TiWSn4 [Fdd2], +3% biaxial strain in the (001) plane by PET-MAD-S 1.6 (machine-learned potential) → cell volume per atom 22.0 Å3/atom
rhombohedral BiRuO3 [R3c, No. 161], ε_biax = +3% in the (0001) plane by PBEsol → cell volume per atom 12.1 Å3/atom
rock-salt indium(III) antimonide by PBE → bulk modulus K 47 GPa [experiment: InSb (F-43m): bulk modulus 46.5 GPa (300 K, from single-crystal elastic constants)]
trigonal CuBiSbCl [P3m1, No. 156] by LDA → frequency of the lowest Γ-point optical mode (negative values denote imaginary frequencies) 26.58 cm^-1
Fe4C [Pm-3m] by PET-OMat-S (machine-learned potential) → Hill shear modulus 47.19 GPa, E_Hill 131.3 GPa, elastic modulus C11 314.1 GPa, elastic modulus C12 143.6 GPa, elastic modulus C44 31.06 GPa, ν_VRH 0.391
monoclinic Ge2BiSb3Te8 [Pm, No. 6] by rev-vdW-DF2 → length of lattice vector a 7.451 angstrom, cell parameter along the b axis 4.304 angstrom, unit cell dimension c 13.97 angstrom, ρ 6.553 g cm⁻³, average nearest-neighbour interatomic distance 2.995 angstrom, β (conventional cell) 100.2 deg
wurtzite beryllia, ε_biax = +2.4% in the (0001) plane by GW (G0W0 from PBE) → computed E_g 9.61 eV [experiment: unstrained BeO (P63mc): band gap 10.6 eV]
akimotoite (magnesium metasilicate) by mBJ (remark: doubtful) → orientationally averaged effective hole mass (harmonic average) 3.089 m₀
GaAlPSb [Cm] by PBE → orientationally averaged effective hole mass (harmonic average) 0.427 m₀
half-Heusler ScNiBi by PW91 → bulk modulus K 91 GPa
α-cobalt [P6_3/mmc, No. 194], +2.4% (0001) biaxial strain, out-of-plane dimension fixed by PBEsol → N(E) within ~0.2 eV of E_F 0.880 states/eV per atom, spin polarisation in the vicinity of the Fermi level -63.73 %, maximum site-projected spin moment 1.621 μB, mean in-plane stress (negative in compression) 12.38 GPa [experiment: unstrained Co (P63/mmc): ordered moment 1.71 μB (powder, for Co)]
rhombohedral ScAl3O6 [R32, No. 155], R32 configuration, 38% heteroatomic pairs by SevenNet-0 (machine-learned potential) → ΔE_f -3.14 eV atom⁻¹
monoclinic WMoS3Se [Cm, No. 8], ε_biax = +1.5% in the (100) plane by PBE → orientationally averaged effective hole mass (harmonic average) 0.717 m₀
CaPbF4 [R-3m] by PBEsol → average electron effective mass 0.59 m₀
hexagonal HfTaNi6 [P-6m2, No. 187], +2% (11-20) biaxial strain, out-of-plane dimension fixed by PW91 → N(E) within ~0.2 eV of E_F 0.469 states/eV per atom
hexagonal FeCo2Ni [P-6m2, No. 187] by PBE → magnetic moment 1.53 μB/atom
hexagonal MnZn3 [P6_3/mmc, No. 194], +1% uniaxial strain parallel to [1-100] by PBEsol → N(E) within ~0.2 eV of E_F 0.425 states/eV per atom, spin polarisation in the vicinity of the Fermi level -19.34 %, maximum site-projected spin moment 3.020 μB, strain energy 0.460 meV per atom, applied uniaxial stress (σ > 0 for tension) 1.077 GPa [experiment: unstrained MnZn3 (α): ordered moment 2.5 μB (for Mn, neutron diffraction)]
tetragonal YInF6 [P4/mmm, No. 123], ε_biax = -0.75% in the (110) plane by r2SCAN → length of lattice vector a 4.255 angstrom, unit cell dimension c 8.406 angstrom, ρ 3.467 g cm⁻³, average nearest-neighbour interatomic distance 2.094 angstrom, min. In–1NN distance 2.037 angstrom, longest center-to-vertex distance in the In coordination polyhedron 2.127 angstrom
trigonal HgZnS2 [P3m1, No. 156] by PBEsol → length of lattice vector a 3.948 angstrom, unit cell dimension c 6.579 angstrom, ρ 6.172 g cm⁻³, average nearest-neighbour interatomic distance 2.378 angstrom, min. S–1NN distance 2.311 angstrom, longest center-to-vertex distance in the S coordination polyhedron 2.518 angstrom
hexagonal CuIn2SnO6 [P-6m2, No. 187], at 10 GPa by LDA → N(E) within ~0.2 eV of E_F 0.252 states/eV per atom, spin polarisation in the vicinity of the Fermi level 57.79 %, maximum site-projected spin moment 0.549 μB
orthorhombic In2Al2P3Sb [Amm2, No. 38], Ima2-ordered by r2SCAN (remark: doubtful: it includes the strain energy of another functional's geometry) → ΔE_f -0.42 eV atom⁻¹
trigonal In3GaTeSe3 [P3m1, No. 156] by HSE06@PBE → computed min. direct gap 0.839 eV
monoclinic AgSbCl4 [C2/m, No. 12], ε_biax = +2% in the (100) plane by PBE+D3(BJ) → longest center-to-vertex distance in the Cl coordination polyhedron 2.963 angstrom, ε_⊥ (normal to the (100) plane) -2.062 %
monoclinic Li2N2S3O3 [C2, No. 5] by PBE+D3 → cell volume per atom 13.7 Å3/atom
YFeCu [Imma], -2% biaxial strain in the (001) plane by PBE → magnetic moment 0.39 μB/atom
CsK2 [P63/mmc] by LDA → cell volume per atom 73.8 Å3/atom
HfTi3O8 [C2/m], +2% biaxial strain in the (100) plane by GFN1-xTB (tight binding) → strain energy 5.807 meV per atom, mean in-plane stress (negative in compression) 4.778 GPa
Mo2Se3Te [Imm2], +1.5% biaxial strain in the (010) plane by MACE-MPA-0+D3(BJ) (machine-learned potential) → strain energy 4.952 meV per atom, mean in-plane stress (negative in compression) 2.366 GPa
cubic STO, ε_biax = +1% in the (110) plane by PBE0 → computed E_g 3.90 eV [experiment: unstrained SrTiO3 (Pm-3m): band gap 3.22 eV (ellipsometry)]
V5C2N3 [R-3m] by PET-OMat-S (machine-learned potential) → bulk modulus K 283 GPa
monoclinic Na2H2OSe [Pm, No. 6] by HSE06@PBE → computed min. direct gap 3.901 eV
rhombohedral NiZrO3 [R-3, No. 148] by SevenNet-0 (machine-learned potential) (remark: without LO-TO splitting) → maximum zone-center phonon frequency (no LO-TO splitting) 617 cm^-1